Calculated properties

zinc-blende cobalt(II) selenide
functional: r2SCAN+rVV10
volume: 20.7 Å³/atom
experiment: CoSe (P63/mmc): volume = 15.12 Å³/atom (diffraction)

RhCoVSi (F-43m, no. 216)
functional: DFT (r2SCAN)
volume: 12.4 Å³/atom

TiV2H4 (I4/mmm)
functional: DFT (r2SCAN)
volume: 7.5 Å³/atom

Ni6Mn2H (P-3m1, no. 164)
functional: DFT (r2SCAN)
volume: 10.2 Å³/atom